First-principles data

PbZnSe2 (space group R3m, no. 160) by DFT-PBEsol -> volume 29.0 Å³/atom
Ba3RuTi2O9 (space group P4/mmm, no. 123) by DFT-PBE -> volume 13.0 Å³/atom
Re2MoO9 (space group P4/mmm, no. 123), +4.5% isotropic strain within the (110) plane by PET-OMat-S (machine-learned potential) -> volume 14.5 Å³/atom
ordered ZrMo0.5W0.5Si4 (space group C222, no. 21) by MACE-MPA-0 (machine-learned potential) -> volume 15.0 Å³/atom
Zn5S4Se (space group R3m) by vdW-DF-C09 -> volume 20.4 Å³/atom
2H-WS2 by GFN1-xTB (tight binding) (remark: doubtful: it relaxed to a cell whose proportions differ from the given one's by over 8%) -> volume 17.1 Å³/atom; vs experimental value: volume = 17.68 Å³/atom (diffraction)
ordered Sn0.5Ge0.5O2 (space group Cmmm, no. 65), under 2.5 GPa by SevenNet-l3i5 (machine-learned potential) -> volume 11.0 Å³/atom
Ba2TiSnO6 (space group Fm-3m, no. 225) by PBEsol+U -> volume 13.3 Å³/atom